Measurements on Ag2CO3 (P21/m) find a band gap of 2.5 eV (monoclinic). DFT (LDA) predicts that monoclinic Ag₂CO₃ in #11 has a calculated band-gap energy of 0.4 eV.
DFT-HSE06 predicts that trigonal InAl₂NP₂ in #156 (under an applied pressure of 4 GPa) has a calculated band-gap energy of 1.0 eV.
DFT-HSE06 predicts that orthorhombic SiSn in #51 ((001)-plane biaxial strain: +3.6%) has a calculated band-gap energy of 0.2 eV.
DFT-PBEsol predicts that tetragonal Ba₂P in #139 has a calculated band-gap energy of 0.0 eV.
DFT-HSE06 gives trigonal LaScNi₂Al₂ in #164 a calculated band-gap energy of 0.0 eV.
M05-2X predicts that β-Ge₃N₄ in #176 has a calculated band-gap energy of 7.1 eV.
DFT-HSE06 predicts that rhombohedral Y₆TeS₁₂ in #148 has a calculated band-gap energy of 0.3 eV.
DFT-HSE06 gives SrBiAsO6 in P312 (-1.2% biaxial strain in the (0001) plane) a calculated band-gap energy of 3.6 eV.
When SiO2 (phase not stated) is measured, the band gap is 9.0 eV (indirect). TASK gives orthorhombic tridymite (SiO2) in C2221 a calculated band-gap energy of 8.7 eV.
Measurements on HgS (P3221) find a band gap of 2.1 eV (red form). HSE06+D3(BJ) gives α-HgS a calculated band-gap energy of 2.1 eV.
vdW-DF-C09 gives tetragonal ScPd₂Zn₃ in #99 a calculated band-gap energy of 0.0 eV.
optB86b-vdW predicts that rhombohedral InGa₃P₃As in #160 has a calculated band-gap energy of 0.3 eV.
DFT-HSE06 gives PbCd5S6 in R3 a calculated band-gap energy of 1.8 eV.
Experiment gives Ga0.5In0.5P (alloy, F-43m) a band gap of 1.9 eV (298 K, direct, random alloy (disordered Ga/In)). LDA (VWN) gives CuAu-type InGaP₂ a calculated band-gap energy of 0.7 eV.
optB86b-vdW gives Ti3Mo3Si4 in Amm2 a calculated band-gap energy of 0.0 eV.
DFT-PBEsol predicts that hexagonal GaZn₅ in #187 has a calculated band-gap energy of 0.0 eV.
DFT-r2SCAN predicts that orthorhombic BaBeSi in #62 has a calculated band-gap energy of 0.0 eV.
DFT-HSE06 predicts that Pb4SSe2Te in R3m (+3% biaxial strain in the (11-20) plane, other dimensions held) has a calculated band-gap energy of 1.1 eV.
TASK gives monoclinic Al₂ZnSnN₄ in #6 a calculated band-gap energy of 1.8 eV.
DFT-HSE06 predicts that orthorhombic Ga₂AlBP₄ in #38 has a calculated band-gap energy of 1.6 eV.
DFT (LDA) predicts that Pb2Cd2Se3Te in Pm has a calculated band-gap energy of 0.6 eV.
In experiments on SiSe2 (phase not stated) at ambient pressure, the band gap is 2.4 eV. revPBE0 gives orthorhombic SiSe₂ in #72 (under an applied pressure of 4 GPa) a calculated band-gap energy of 3.0 eV.
Experimentally, Sr3V2O8 (R-3m) has an optical gap of 3.75 eV (powder, diffuse reflectance edge). DFT-r2SCAN gives Sr3V2O8 in R-3m a calculated band-gap energy of 4.1 eV.
In the lab, PdTe (P63/mmc) shows a band gap of 0 eV (NiAs type, a metal, no gap). HISS predicts that hexagonal PdTe has a calculated band-gap energy of 0.0 eV.